[PBE] bcc Na: electronic density of states near the Fermi level (within about 0.2 eV) = 0.457 states/eV per atom, mean Fermi velocity ⟨v_F⟩ = 10.74 10⁵ m/s, Drude plasma energy ħω_p averaged over directions = 6.051 eV, direction-averaged resistivity scaling figure of merit (ρ_0λ) = 13.92 10⁻¹⁶ Ω m²; vs expt.: plasma energy = 5.91 eV (from optical plasma edge, core polarisation neglected)
[r2SCAN] tetragonal HfZr2TiN4 (P4/mmm): electronic density of states near the Fermi level (within about 0.2 eV) = 0.381 states/eV per atom, shear modulus (VRH average) = 169.1 GPa, Young's modulus (Voigt–Reuss–Hill average) = 420.1 GPa, single-crystal elastic constant C11 = 588.2 GPa, single-crystal elastic constant C12 = 113.9 GPa, single-crystal elastic constant C13 = 113.6 GPa
[PBE] delta′-LiAl3 (Pm-3m): electronic density of states near the Fermi level (within about 0.2 eV) = 0.326 states/eV per atom, mean Fermi velocity ⟨v_F⟩ = 11.54 10⁵ m/s, shear modulus (VRH average) = 41.29 GPa, Young's modulus (Voigt–Reuss–Hill average) = 102.0 GPa, single-crystal elastic constant C11 = 123.3 GPa, single-crystal elastic constant C12 = 34.69 GPa
[PBEsol] TiWRuIr (P4mm), on the lattice of TiWRuCu: electronic density of states near the Fermi level (within about 0.2 eV) = 1.080 states/eV per atom, mean Fermi velocity ⟨v_F⟩ = 2.708 10⁵ m/s, Drude plasma energy ħω_p averaged over directions = 4.245 eV, ab-plane unscreened plasma frequency = 4.896 eV, Drude plasma energy ħω_p along the c axis = 2.477 eV, direction-averaged resistivity scaling figure of merit (ρ_0λ) = 10.42 10⁻¹⁶ Ω m²
[r2SCAN] tetragonal LuNi2B2C (I4/mmm): electronic density of states near the Fermi level (within about 0.2 eV) = 0.473 states/eV per atom, Drude plasma energy ħω_p averaged over directions = 4.804 eV, ab-plane unscreened plasma frequency = 4.879 eV, Drude plasma energy ħω_p along the c axis = 4.651 eV, direction-averaged resistivity scaling figure of merit (ρ_0λ) = 9.579 10⁻¹⁶ Ω m², ρλ figure of merit for basal-plane transport = 9.525 10⁻¹⁶ Ω m²; vs expt.: plasma energy = 4 eV (quoted from Bommeli et al. 1997), plasma energy = 3.3 eV (in the basal plane, infrared reflectance)
[PBE] orthorhombic NbMo (Cmme): electronic density of states near the Fermi level (within about 0.2 eV) = 0.656 states/eV per atom, mean Fermi velocity ⟨v_F⟩ = 6.121 10⁵ m/s
[PBEsol] α-NiS (P63/mmc): electronic density of states near the Fermi level (within about 0.2 eV) = 0.621 states/eV per atom, mean Fermi velocity ⟨v_F⟩ = 3.673 10⁵ m/s, Drude plasma energy ħω_p averaged over directions = 4.681 eV, ab-plane unscreened plasma frequency = 4.042 eV, Drude plasma energy ħω_p along the c axis = 5.751 eV, direction-averaged resistivity scaling figure of merit (ρ_0λ) = 10.37 10⁻¹⁶ Ω m²
[PBE] tetragonal SnSi3 (P-4m2), keeping the GeSi3 lattice (remark: doubtful): electronic density of states near the Fermi level (within about 0.2 eV) = 0.023 states/eV per atom
[r2SCAN] orthorhombic Mo2IrCu (Pmm2): electronic density of states near the Fermi level (within about 0.2 eV) = 0.662 states/eV per atom, mean Fermi velocity ⟨v_F⟩ = 4.122 10⁵ m/s, Drude plasma energy ħω_p averaged over directions = 5.266 eV, direction-averaged resistivity scaling figure of merit (ρ_0λ) = 8.978 10⁻¹⁶ Ω m²
[PBEsol] tetragonal Nb2W2CN (P4mm): electronic density of states near the Fermi level (within about 0.2 eV) = 0.351 states/eV per atom, shear modulus (VRH average) = 175.8 GPa, Young's modulus (Voigt–Reuss–Hill average) = 444.9 GPa, single-crystal elastic constant C11 = 537.3 GPa, single-crystal elastic constant C12 = 192.6 GPa, single-crystal elastic constant C13 = 204.8 GPa
[PBEsol] MoCoAgCu (F-43m): electronic density of states near the Fermi level (within about 0.2 eV) = 1.060 states/eV per atom, mean Fermi velocity ⟨v_F⟩ = 1.908 10⁵ m/s, degree of spin polarisation around E_F = -57.23 %, shear modulus (VRH average) = 36.54 GPa, Young's modulus (Voigt–Reuss–Hill average) = 103.5 GPa, max. atomic spin moment m_s = 0.777 Bohr magnetons
[LDA] rock-salt VC (Fm-3m): electronic density of states near the Fermi level (within about 0.2 eV) = 0.531 states/eV per atom, mean Fermi velocity ⟨v_F⟩ = 4.882 10⁵ m/s
[PBEsol] orthorhombic CuS2 (Pnnm): electronic density of states near the Fermi level (within about 0.2 eV) = 0.410 states/eV per atom, shear modulus (VRH average) = 37.05 GPa, Young's modulus (Voigt–Reuss–Hill average) = 98.39 GPa, ν_H = 0.328, v_L (polycrystal) = 5.675 km s⁻¹, transverse wave speed c_T in a polycrystalline solid = 2.873 km s⁻¹
[PBEsol] face-centered cubic Ag, (001) biaxial strain, ε = -2%: electronic density of states near the Fermi level (within about 0.2 eV) = 0.261 states/eV per atom, mean Fermi velocity ⟨v_F⟩ = 14.20 10⁵ m/s, Drude plasma energy ħω_p averaged over directions = 9.251 eV, ab-plane unscreened plasma frequency = 9.246 eV, Drude plasma energy ħω_p along the c axis = 9.260 eV, direction-averaged resistivity scaling figure of merit (ρ_0λ) = 8.323 10⁻¹⁶ Ω m²; vs expt.: unstrained Ag (Fm-3m): plasma energy = 9.01 eV, plasma energy = 9 eV (approximate, Drude plasma energy), plasma energy = 9.2 eV (Drude fit with constant interband permittivity)
[PBEsol] hexagonal ZrMoC2 (P-6m2): electronic density of states near the Fermi level (within about 0.2 eV) = 0.196 states/eV per atom, mean Fermi velocity ⟨v_F⟩ = 4.252 10⁵ m/s, Drude plasma energy ħω_p averaged over directions = 3.172 eV, ab-plane unscreened plasma frequency = 2.671 eV, Drude plasma energy ħω_p along the c axis = 3.991 eV, direction-averaged resistivity scaling figure of merit (ρ_0λ) = 26.32 10⁻¹⁶ Ω m²
[WC] B2 ZrRu, (001) biaxial strain, ε = +3%: electronic density of states near the Fermi level (within about 0.2 eV) = 0.340 states/eV per atom, energy relative to the unstrained structure = 35.35 meV atom⁻¹, ⟨σ_∥⟩ (tension positive) = 10.61 GPa